Simulation summary

Within DFT-PBE, platinum digermanide (space group Pnnm) ((100) biaxial strain, ε = -1%) is found to have a volume of 18.0 Å³/atom. In experiments on unstrained PtGe2 (Pnnm), the volume is 17.39 Å³/atom (diffraction).